SevenNet-0 (machine-learned potential) gives FeZnTe2 (No. 160) (remark: not the ground state) a stiffness matrix element C44 of 11.52 GPa, a VRH Poisson's ratio of 0.368, a speed of sound (longitudinal, polycrystalline) of 3.391 km s⁻¹, a vt (polycrystal) of 1.549 km s⁻¹ and a Debye temperature (elastic) of 169.5 K.
DFT-PBEsol gives CaAl2S4 (No. 227) a stiffness matrix element C44 of 31.89 GPa and a VRH Poisson's ratio of 0.408.
MACE-MPA-0 (machine-learned potential) gives ZrTiCN (No. 123) a stiffness matrix element C44 of 145.2 GPa, a VRH Poisson's ratio of 0.229, a speed of sound (longitudinal, polycrystalline) of 8.850 km s⁻¹, a vt (polycrystal) of 5.246 km s⁻¹ and a Debye temperature (elastic) of 770.0 K. In experiments on ZrTiCN (alloy, Fm-3m), the Poisson's ratio is 0.21 (sound velocity).
PET-OMat-S (machine-learned potential) predicts that CoCu3 (No. 194) has a stiffness matrix element C44 of 49.10 GPa, a VRH Poisson's ratio of 0.343, a speed of sound (longitudinal, polycrystalline) of 5.026 km s⁻¹, a vt (polycrystal) of 2.459 km s⁻¹ and a Debye temperature (elastic) of 363.0 K.
MACE-MPA-0 (machine-learned potential) gives NiCuAl (No. 156) a stiffness matrix element C44 of 50.81 GPa, a VRH Poisson's ratio of 0.335, a speed of sound (longitudinal, polycrystalline) of 5.424 km s⁻¹, a vt (polycrystal) of 2.699 km s⁻¹ and a Debye temperature (elastic) of 389.2 K.
MACE-MPA-0 (machine-learned potential) gives SnZnSe2 (R-3m) a stiffness matrix element C44 of 25.13 GPa, a VRH Poisson's ratio of 0.364, a speed of sound (longitudinal, polycrystalline) of 3.636 km s⁻¹, a vt (polycrystal) of 1.683 km s⁻¹ and a Debye temperature (elastic) of 197.4 K.
SevenNet-0 (machine-learned potential) predicts that Co3Pd4Sn4 (No. 156) has a stiffness matrix element C44 of 12.78 GPa, a VRH Poisson's ratio of 0.430, a speed of sound (longitudinal, polycrystalline) of 3.983 km s⁻¹, a vt (polycrystal) of 1.399 km s⁻¹ and a Debye temperature (elastic) of 185.3 K.
SevenNet-0 (machine-learned potential) predicts that In2GaAlSb4 (No. 156) has a stiffness matrix element C44 of 12.68 GPa.
MACE-MPA-0 (machine-learned potential) predicts that CaZn3O4 (No. 156) has a stiffness matrix element C44 of 12.49 GPa and a VRH Poisson's ratio of 0.398.
DFT-PBE predicts that Rb2Cs2PBr (R-3m) (remark: doubtful) has a stiffness matrix element C44 of 4.38 GPa, a VRH Poisson's ratio of 0.283, a speed of sound (longitudinal, polycrystalline) of 2.075 km s⁻¹, a vt (polycrystal) of 1.142 km s⁻¹ and a Debye temperature (elastic) of 102.0 K.
PET-OMAD-S (machine-learned potential) gives Li2BiNbO6 (No. 146) a stiffness matrix element C44 of 83.04 GPa, a VRH Poisson's ratio of 0.230, a speed of sound (longitudinal, polycrystalline) of 5.679 km s⁻¹, a vt (polycrystal) of 3.362 km s⁻¹ and a Debye temperature (elastic) of 498.0 K.
DFT-PBE gives B1 CdTe a stiffness matrix element C44 of 14.99 GPa, a VRH Poisson's ratio of 0.325, a speed of sound (longitudinal, polycrystalline) of 3.228 km s⁻¹, a vt (polycrystal) of 1.643 km s⁻¹ and a Debye temperature (elastic) of 179.6 K. In the lab, CdTe (F-43m) shows a Poisson's ratio of 0.4 and a Debye temperature of 158 K (from elastic constants, from measured elastic constants). In the lab, CdTe (zincblende, F-43m) shows a longitudinal speed of sound of 3.4 km/s (300 K) and a transverse speed of sound of 1.7 km/s (300 K).
SevenNet-0 (machine-learned potential) gives Ba3Ga3Si2VO14 (P321) a stiffness matrix element C44 of 49.21 GPa, a VRH Poisson's ratio of 0.308, a speed of sound (longitudinal, polycrystalline) of 5.544 km s⁻¹, a vt (polycrystal) of 2.919 km s⁻¹ and a Debye temperature (elastic) of 399.9 K.
DFT-PBE predicts that In4P2AsSb (No. 160) has a stiffness matrix element C44 of 21.90 GPa, a VRH Poisson's ratio of 0.288, a Vickers hardness predicted by an empirical model of 3.631 GPa, a speed of sound (longitudinal, polycrystalline) of 4.007 km s⁻¹, a vt (polycrystal) of 2.186 km s⁻¹ and a Debye temperature (elastic) of 234.6 K.
SevenNet-0 (machine-learned potential) predicts that PdCd2 (No. 140) has a stiffness matrix element C44 of 16.86 GPa and a VRH Poisson's ratio of 0.424.
Stillinger-Weber (force field) gives HgZnSTe (No. 160) a stiffness matrix element C44 of 17.85 GPa.
DFT-PBE predicts that NbP (I41md) has a stiffness matrix element C44 of 98.39 GPa, a VRH Poisson's ratio of 0.264, a speed of sound (longitudinal, polycrystalline) of 7.157 km s⁻¹, a vt (polycrystal) of 4.054 km s⁻¹ and a Debye temperature (elastic) of 532.9 K. Experimentally, NbP (I41md) has a C44 of 109 GPa (tetragonal non-centrosymmetric, single crystal, 77 K, ultrasound pulse-echo).
SevenNet-l3i5+D3(BJ) (machine-learned potential) gives ScInGa2O6 (No. 146) a stiffness matrix element C44 of 63.70 GPa, a VRH Poisson's ratio of 0.317, a speed of sound (longitudinal, polycrystalline) of 6.607 km s⁻¹, a vt (polycrystal) of 3.418 km s⁻¹ and a Debye temperature (elastic) of 511.9 K.
EAM (force field) gives WMoAl10 (No. 149) a stiffness matrix element C44 of 14.46 GPa.
optB88-vdW predicts that YS (No. 225) (in the LaS lattice) has a stiffness matrix element C44 of 11.30 GPa, a VRH Poisson's ratio of 0.263, a speed of sound (longitudinal, polycrystalline) of 3.791 km s⁻¹, a vt (polycrystal) of 2.150 km s⁻¹ and a Debye temperature (elastic) of 241.4 K. When unstrained YS (Fm-3m) is measured, the C44 is 30 GPa, the longitudinal speed of sound is 5.794 km/s (single crystal, isotropic average of ultrasonic single-crystal elastic constants) and the Debye temperature is 358 K (single crystal, calorimetric, low-temperature specific heat). When unstrained YS (NaCl type, Fm-3m) is measured, the Poisson's ratio is 0.284 (polycrystal) and the transverse speed of sound is 3181 m/s, or 3.181 km/s (polycrystal).
MACE-MPA-0 (machine-learned potential) predicts that InAlO3 (R32) has a stiffness matrix element C44 of 79.93 GPa, a VRH Poisson's ratio of 0.299, a speed of sound (longitudinal, polycrystalline) of 7.198 km s⁻¹, a vt (polycrystal) of 3.855 km s⁻¹ and a Debye temperature (elastic) of 579.0 K.
DFT-PBE predicts that Ga4P2AsSb (No. 160) (in the In4P2AsSb lattice) has a stiffness matrix element C44 of 24.58 GPa, a VRH Poisson's ratio of 0.000, a speed of sound (longitudinal, polycrystalline) of 3.576 km s⁻¹, a vt (polycrystal) of 2.529 km s⁻¹ and a Debye temperature (elastic) of 263.8 K.
PET-OMat-S (machine-learned potential) predicts that Li2ZrWO6 (No. 146) has a stiffness matrix element C44 of 91.72 GPa, a VRH Poisson's ratio of 0.229, a speed of sound (longitudinal, polycrystalline) of 6.341 km s⁻¹, a vt (polycrystal) of 3.759 km s⁻¹ and a Debye temperature (elastic) of 555.4 K.
GFN1-xTB (tight binding) gives Al3PAs2 (No. 156) (in the Ga3PAs2 lattice) a stiffness matrix element C44 of 23.80 GPa, a VRH Poisson's ratio of 0.243, a speed of sound (longitudinal, polycrystalline) of 4.987 km s⁻¹, a vt (polycrystal) of 2.905 km s⁻¹ and a Debye temperature (elastic) of 335.1 K.
MACE-MPA-0 (machine-learned potential) predicts that Mg3Si2GeSb6 (No. 157) has a stiffness matrix element C44 of 7.15 GPa, a VRH Poisson's ratio of 0.418, a speed of sound (longitudinal, polycrystalline) of 3.353 km s⁻¹, a vt (polycrystal) of 1.257 km s⁻¹ and a Debye temperature (elastic) of 133.4 K.
PET-OMat-S (machine-learned potential) predicts that YScGaN3 (P3m1) has a stiffness matrix element C44 of 60.77 GPa, a VRH Poisson's ratio of 0.360, a speed of sound (longitudinal, polycrystalline) of 6.585 km s⁻¹, a vt (polycrystal) of 3.078 km s⁻¹ and a Debye temperature (elastic) of 450.8 K.
DFT-PBEsol gives In4AsSb3 (P-4m2) a stiffness matrix element C44 of 28.24 GPa, a VRH Poisson's ratio of 0.295, a Vickers hardness predicted by an empirical model of 3.255 GPa, a speed of sound (longitudinal, polycrystalline) of 3.621 km s⁻¹, a vt (polycrystal) of 1.951 km s⁻¹ and a Debye temperature (elastic) of 202.2 K.
PET-OMat-S (machine-learned potential) gives PtNiAl (No. 156) a stiffness matrix element C44 of 61.16 GPa, a VRH Poisson's ratio of 0.345, a speed of sound (longitudinal, polycrystalline) of 4.700 km s⁻¹, a vt (polycrystal) of 2.286 km s⁻¹ and a Debye temperature (elastic) of 319.9 K.
MACE-MPA-0 (machine-learned potential) gives Zr3Fe4Sb2 (P-62m) a stiffness matrix element C44 of 70.49 GPa, a VRH Poisson's ratio of 0.299, a speed of sound (longitudinal, polycrystalline) of 4.921 km s⁻¹, a vt (polycrystal) of 2.636 km s⁻¹ and a Debye temperature (elastic) of 335.7 K.
MACE-MPA-0+D3(BJ) (machine-learned potential) gives PbMg2I6 (R3m) a stiffness matrix element C44 of 6.15 GPa and a VRH Poisson's ratio of 0.268.
SevenNet-0 (machine-learned potential) gives Mn2FeCo9 (No. 123) a stiffness matrix element C44 of 95.51 GPa.
PET-OMAD-S (machine-learned potential) gives TaSiC2 (No. 160) a stiffness matrix element C44 of 56.04 GPa, a VRH Poisson's ratio of 0.311, a speed of sound (longitudinal, polycrystalline) of 6.381 km s⁻¹, a vt (polycrystal) of 3.339 km s⁻¹ and a Debye temperature (elastic) of 483.2 K.